DFT results

Ca1 Ge3 Se4 (Pm); HSE; calculated band-gap energy 0.92 eV
Ba3Lu2O6 (I4/mmm); GGA-PBEsol; magnetic moment 0.00 μ_B/atom
O9 S2 Sb2 (P4_12_12); a photodiode's simulation (drift-diffusion, with HSE06's gap and AMSET on r2SCAN's bands) (remark: for evenly absorbed light, since the calculation absorbs none); photodiode 3 dB bandwidth 0.21 GHz; saturation current density J_sat 150.3 A/cm²
B1 S5 Ta4 (C2/m); r2SCAN, from the optical spectrum; intraband plasma energy ħω_p 2.52 eV
Fe1 Sc6 Te2 (P-62m); r²SCAN; modulus of rigidity (G) 42 GPa; Young's modulus of elasticity 106 GPa
Cd1 Gd1 Sn1 (P6_3/mmc); Meep, on r2SCAN; wire-grid polarisation extinction ratio for 365 nm light 31.8 dB; optical transmission through the wire-grid polarizer (WGP) at 365 nm 65 %
Ge1 Pt1 Zr1 (Pnma); r²SCAN; magnetic moment 0.00 μ_B/atom
Li1 Ni4 Si1 (Cmmm); r2SCAN with the coupling to phonons; r2SCAN electronic specific heat coefficient γ, including any spin-orbit correction 8.32 mJ/(mol K²)
Al1 Pa1 Pt2 (P6_3/mmc); r²SCAN; density ρ 14.23 g/cm^3; E_hull (compound itself excluded from the hull) -28 meV atom⁻¹; E_coh 6.45 eV atom⁻¹; density of states at the Fermi level 0.67 per eV per atom
Mo2 Ti2 V1 (R-3m), (10-14)-oriented surface; r²SCAN; E_surf 2.45 J/m²
C1 Fe3 (P6_322); r²SCAN; cell volume per atom 10.2 Å³ per atom; vs observed: C1 Fe3 (Pnma): volume 9.69 Å³/atom (280 K, diffraction)
Ca2 Ge1 O4 (Cmcm); r2SCAN0; calculated Eg (direct) 6.39 eV; density ρ 3.72 g/cm^3; E_hull (compound itself excluded from the hull) 59 meV atom⁻¹; vs observed: Ca2 Ge1 O4 (γ, olivine type, Pnma): density 3.53 g/cm³